DFT results

Calculations on YVOSe₂ (C2/m) with GGA-PBEsol yield a cell length a of 11.43 angstrom, a length of lattice vector b of 3.655 angstrom, a lattice parameter c of 8.248 angstrom, a ρ of 6.057 g cm⁻³, a mean nearest-neighbour distance of 2.302 angstrom and a conventional unit-cell parameter β of 92.99 degrees.

Calculations on CrNi₂Pd (P4/mmm) with GGA-PBEsol yield a cell length a of 3.640 angstrom, a lattice parameter c of 3.586 angstrom, a ρ of 9.639 g cm⁻³, a mean nearest-neighbour distance of 2.555 angstrom and an average distance from Ni to its 12 nearest neighbors of 2.561 angstrom.

In experiments on SiC (2H wurtzite, P63mc), the density is 3.2 g/cm³ (single crystal, X-ray density, X-ray diffraction). Calculations on SiC (P3m1) with HSE yield a cell length a of 3.073 angstrom, a lattice parameter c of 12.57 angstrom, a ρ of 3.238 g cm⁻³, a mean nearest-neighbour distance of 1.882 angstrom, a shortest C–neighbor distance in the first coordination shell of 1.881 angstrom and a first-shell C bond distance (max.) of 1.890 angstrom.

With r²SCAN, we obtain for BaCaBeSb₂ (Cmc2₁) (under 2 GPa pressure) a cell length a of 4.508 angstrom, a length of lattice vector b of 17.75 angstrom, a lattice parameter c of 7.198 angstrom, a ρ of 4.957 g cm⁻³, a mean nearest-neighbour distance of 2.877 angstrom and a shortest Be–neighbor distance in the first coordination shell of 2.634 angstrom.

With r²SCAN+D3(BJ), we obtain for MoSTe (R3m) ((0001)-plane biaxial strain: +1%) a cell length a of 3.384 angstrom, a lattice parameter c of 19.38 angstrom, a ρ of 6.625 g cm⁻³, a mean nearest-neighbour distance of 2.526 angstrom, a shortest Mo–neighbor distance in the first coordination shell of 2.433 angstrom and a first-shell Mo bond distance (max.) of 2.713 angstrom.

In the lab, ZrPt3 (Pm-3m) shows a = 3.99 Å. With r²SCAN, we obtain for Cu3Au-type ZrPt₃ a cell length a of 4.022 angstrom, a ρ of 17.27 g cm⁻³, a mean nearest-neighbour distance of 2.844 angstrom, a shortest Pt–neighbor distance in the first coordination shell of 2.844 angstrom and a first-shell Pt bond distance (max.) of 2.844 angstrom.

In experiments on unstrained Nb (Im-3m), the density is 8.57 g/cm³ (at STP). With r²SCAN, we obtain for ω-Nb (-1.5% strain applied along the [1-100] axis) a cell length a of 4.839 angstrom, a lattice parameter c of 2.671 angstrom, a ρ of 8.451 g cm⁻³, a mean nearest-neighbour distance of 2.671 angstrom, a shortest Nb–neighbor distance in the first coordination shell of 2.671 angstrom and a first-shell Nb bond distance (max.) of 3.125 angstrom.

Experimentally, Sr2Ta2O7 (Cmcm) has a = 3.938, b = 27.199, c = 5.693 Å (on the paper's own axes). Calculations on Sr₂Ta₂O₇ (Cmcm) (under 20 GPa pressure) with r²SCAN yield a cell length a of 3.879 angstrom, a length of lattice vector b of 25.13 angstrom, a lattice parameter c of 5.502 angstrom, a ρ of 8.038 g cm⁻³, a mean nearest-neighbour distance of 1.986 angstrom and a shortest O–neighbor distance in the first coordination shell of 1.808 angstrom.

With r²SCAN, we obtain for Nb₆PtAl (Pm-3) a cell length a of 5.176 angstrom, a ρ of 9.333 g cm⁻³ and a mean nearest-neighbour distance of 2.647 angstrom.

With r²SCAN, we obtain for BeZn4Se3Te2 (Imm2) (-1% uniaxial strain along [010]) a cell length a of 4.066 angstrom, a length of lattice vector b of 4.035 angstrom, a lattice parameter c of 28.90 angstrom, a ρ of 5.342 g cm⁻³, a mean nearest-neighbour distance of 2.462 angstrom and a shortest Zn–neighbor distance in the first coordination shell of 2.458 angstrom.

With r²SCAN, we obtain for MgSc2Rh (P4mm) (at 6 GPa) a cell length a of 3.188 angstrom, a lattice parameter c of 7.284 angstrom, a ρ of 4.869 g cm⁻³, a mean nearest-neighbour distance of 2.794 angstrom and an avg. 1NN shell distance (Sc site) of 3.114 angstrom.

With r²SCAN, we obtain for In₂GaP₂Sb (Cm) a cell length a of 13.99 angstrom, a length of lattice vector b of 4.197 angstrom, a lattice parameter c of 5.976 angstrom, a ρ of 5.039 g cm⁻³, a mean nearest-neighbour distance of 2.492 angstrom and a conventional unit-cell parameter β of 114.9 degrees.

Calculations on Cu₂Au₂Ag (C2/c) ((001)-plane biaxial strain: -0.75%) with r²SCAN yield a cell length a of 4.866 angstrom, a length of lattice vector b of 13.55 angstrom, a lattice parameter c of 4.928 angstrom, a ρ of 13.86 g cm⁻³, a mean nearest-neighbour distance of 2.649 angstrom and a shortest Ag–neighbor distance in the first coordination shell of 2.655 angstrom.

With r²SCAN, we obtain for Ca₃InO (Pm-3m) a cell length a of 4.871 angstrom, a ρ of 3.607 g cm⁻³ and a mean nearest-neighbour distance of 2.637 angstrom.

With r²SCAN, we obtain for Al₃B₄N₇ (R3m) (under 2.5 GPa pressure) a cell length a of 2.800 angstrom, a lattice parameter c of 48.13 angstrom, a ρ of 3.387 g cm⁻³, a mean nearest-neighbour distance of 1.615 angstrom, a shortest Al–neighbor distance in the first coordination shell of 1.781 angstrom and a first-shell Al bond distance (max.) of 1.868 angstrom.

In the lab, BaAg2S2 (P-3m1) shows a = 4.386, c = 7.194 Å (diffraction). With r²SCAN, we obtain for BaAg2S2 (P-3m1) a cell length a of 4.381 angstrom, a lattice parameter c of 7.238 angstrom, a ρ of 5.758 g cm⁻³ and a mean nearest-neighbour distance of 2.758 angstrom.

Calculations on Ti₄AuSiN₂ (P-6m2) with r²SCAN yield a cell length a of 3.005 angstrom, a lattice parameter c of 13.10 angstrom, a ρ of 7.206 g cm⁻³ and a mean nearest-neighbour distance of 2.243 angstrom.

With r²SCAN, we obtain for Y₃ZrO (Pm-3m) a cell length a of 4.844 angstrom, a ρ of 5.463 g cm⁻³ and a mean nearest-neighbour distance of 2.623 angstrom.

With r²SCAN, we obtain for ordered Cd₀.₆Hg₀.₄S₀.₈Te₀.₂ (Imm2) a cell length a of 4.288 angstrom, a length of lattice vector b of 4.292 angstrom, a lattice parameter c of 29.77 angstrom, a ρ of 6.027 g cm⁻³, a mean nearest-neighbour distance of 2.587 angstrom and a shortest S–neighbor distance in the first coordination shell of 2.556 angstrom.

As measured, ZnGa2O4 (Fd-3m) has a = 8.323 Å (spinel) and a density of 6.08 g/cm³ (spinel, X-ray density). Calculations on cubic spinel ZnGa₂O₄ with r²SCAN yield a cell length a of 8.328 angstrom, a ρ of 6.183 g cm⁻³, a mean nearest-neighbour distance of 1.976 angstrom, a shortest Ga–neighbor distance in the first coordination shell of 1.990 angstrom and a first-shell Ga bond distance (max.) of 1.990 angstrom.

In the lab, Ti2GaN (hexagonal, P63/mmc) at ambient pressure shows a density of 5.73 g/cm³ (from lattice parameters). With r²SCAN, we obtain for Ti₂GaN (R-3m) (under 10 GPa pressure) a cell length a of 2.939 angstrom, a lattice parameter c of 19.66 angstrom, a ρ of 6.078 g cm⁻³, a mean nearest-neighbour distance of 2.219 angstrom, a shortest Ga–neighbor distance in the first coordination shell of 2.717 angstrom and a first-shell Ga bond distance (max.) of 2.939 angstrom.

With r²SCAN, we obtain for CsRbK2Au2Sb2 (Pm) (-1% biaxial strain in the (001) plane) a cell length a of 6.499 angstrom, a length of lattice vector b of 6.845 angstrom, a lattice parameter c of 7.048 angstrom, a ρ of 5.215 g cm⁻³, a mean nearest-neighbour distance of 3.126 angstrom and a shortest Au–neighbor distance in the first coordination shell of 2.658 angstrom.

Calculations on AgInCl₄ (I-4) (under 1.5 GPa pressure) with r²SCAN yield a cell length a of 5.358 angstrom, a ρ of 3.743 g cm⁻³, a mean nearest-neighbour distance of 2.406 angstrom, a shortest In–neighbor distance in the first coordination shell of 2.378 angstrom, a first-shell In bond distance (max.) of 2.378 angstrom and a volumetric strain of -11.20 %.

Calculations on MgZn₂O₃ (I4/mmm) with r²SCAN yield a cell length a of 3.008 angstrom, a lattice parameter c of 12.74 angstrom, a ρ of 5.847 g cm⁻³, a mean nearest-neighbour distance of 2.116 angstrom, a shortest O–neighbor distance in the first coordination shell of 2.105 angstrom and a first-shell O bond distance (max.) of 2.137 angstrom.